Simulation summary

formula, space group, case, theory, remark, result, measured
As2S2Se, R-3m, -, r²SCAN+D3(BJ), -, hole effective mass (harmonic mean over directions) 0.443 mₑ; G_VRH 27.01 GPa; VRH Young's modulus 66.69 GPa; stiffness matrix element C11 123.5 GPa; stiffness matrix element C12 37.98 GPa, -
cubic CaSiO3 perovskite, Pm-3m, -, WC, -, CBM effective mass 0.49 mₑ, -
Ir8Ga intermetallic, I4/mmm, -, DFT-HSE06, -, calculated band gap 0.00 eV, -
Sn3Ge3Se5Te, P4mm, "+1.6% biaxial strain in the (001) plane, other dimensions held", SOGGA11, -, calculated band gap 0.00 eV, -
Cu2HgSiS4, I-42m, -, DFT-r2SCAN, -, calculated minimum direct band gap 0.699 eV, -
CoNi2Pb, P4/mmm, -, SevenNet-l3i5 (machine-learned potential), -, stiffness matrix element C44 57.94 GPa; νH 0.330; longitudinal wave velocity of the polycrystalline aggregate 4.211 km s⁻¹; shear sound speed (polycrystalline) 2.119 km s⁻¹; ΘD (elastic) 295.7 K, -
niobium tin platinum telluride (NbSn2PtTe8), P3m1, -, rev-vdW-DF2, -, volume 28.7 Å³/atom, -
ordered W0.5Mo0.5Ni, P4/mmm, -, RPA@r²SCAN, -, E_form 0.09 eV atom⁻¹, -
ScZrRuIn intermetallic, P4mm, -, BEEF-vdW, -, lowest optical phonon frequency at Γ (imaginary shown as negative) 101.0 cm⁻¹, -
lead zirconium oxide (PbZrO3), P2_1/m, -1.2% uniaxial strain along [010], DFT-r2SCAN, doubtful, CBM effective mass 0.61 mₑ, -
MgMnCoPt intermetallic, P-42m, -, DFT-HSE06, doubtful: it includes the strain energy of another functional's geometry, E_form -0.42 eV atom⁻¹, -
Nb3MoRu2, P4/mmm, -1% biaxial strain in the (001) plane, DFT (LDA), -, density of states within about 0.2 eV of the Fermi energy 0.812 states/eV per atom, -
lutetium niobium oxide (Lu3NbO7), Cmcm, -, DD-RSH-CAM+SOC, -, calculated band gap 5.42 eV, "Lu3NbO7 (alloy, Fm-3m): band gap = 3.8 eV (absorption edge in optical transmission)"
SbS, P-3m1, -, rVV10, -, volume 26.5 Å³/atom, -
ordered Sn0.5Si2.5N4, I-4, -, DFT-PBEsol, -, volume 10.4 Å³/atom, -
rock-salt GaP, Fm-3m, -, DFT-r2SCAN, -, density of states within about 0.2 eV of the Fermi energy 0.508 states/eV per atom; ⟨vF⟩ 8.078 10⁵ m/s, -